{"compound": "galena (PbS)", "space_group": "Fm-3m", "system": "-0.5% biaxial strain in the (001) plane", "method": "PET-OMat-S (machine-learned potential)", "volume [Å³ per atom]": 26.8, "measured": "unstrained PbS (Fm-3m): volume = 25.98 Å³/atom (200 K, diffraction)"}